Calculated properties

Crystal & Space group & Theory & Remark & Calculated band gap [eV] & experiment \\
\hline
As$_2$TeO$_8$ & No. 14 & HSE06 & - & 3.35 & - \\
AsPO$_4$ & No. 146 & r²SCAN+rVV10 & - & 4.80 & - \\
Cu$_2$ZnNiO$_4$ & No. 91 & r²SCAN+U & - & 0.83 & - \\
Sr$_4$Al$_6$WO$_{16}$ & No. 82 & HSE06 & - & 5.22 & - \\
Pt2SnSb2Te & P21 & HSE06 & - & 0.08 & - \\
CsCo2P2 & I4/mmm & r2SCAN & - & 0.00 & - \\
Cs2PbGe & P-42c & r²SCANh & - & 1.55 & - \\
indium monochloride (InCl) & No. 63 & r2SCAN & - & 1.43 & - \\
CsRbAgTaTe$_4$ & No. 2 & HSE06 & - & 1.89 & - \\
bismuth disulfide (BiS$_2$) & No. 12 & HSE06 & - & 1.46 & BiS2 (monoclinic high-pressure phase, C2/m): band gap = 1.1 eV (powder, UV-Vis-NIR spectroscopy) \\
YAl3(BO3)3(OH)3 & Cc & HSE06 with spin-orbit coupling & - & 7.43 & - \\
Na$_3$Ca$_4$(PO$_4$)$_3$(TeO$_3$) & No. 173 & HSE06 & - & 6.25 & - \\
zinc-blende boron nitride & - & r²SCANh & - & 5.76 & band gap = 6.4 eV (zincblende, 300 K) \\
VMnFe$_2$ & No. 225 & r2SCAN & - & 0.00 & - \\
BaCeP$_2$ & No. 166 & r2SCAN & - & 0.83 & - \\
BaSb2O6 & P-31m & G0W0 with spin-orbit coupling & - & 5.65 & - \\
Nd$_3$Au$_3$As$_4$ & No. 220 & r2SCAN & 4f levels left out & 0.93 & - \\
Li$_3$Ti$_2$V$_3$FeCo$_4$Ge$_5$ & No. 44 & r²SCAN+rVV10 & - & 0.68 & - \\
Pb2CdS3 & P-3m1 & G0W0 with spin-orbit coupling & - & 1.12 & - \\
CoAuO2 & Pna21 & r²SCAN+U & - & 0.56 & - \\
Hf$_2$(CN$_2$)N$_2$ & No. 164 & HSE06 & - & 3.54 & - \\
Au$_3$VTe$_4$ & No. 215 & HSE06 & - & 0.91 & - \\
Sc$_2$ZrNb$_2$Sn$_2$H$_8$ & No. 123 & r2SCAN & - & 0.00 & - \\
Lu$_3$Mg$_2$GaTi$_2$O$_{12}$ & No. 142 & HSE06 & - & 5.04 & - \\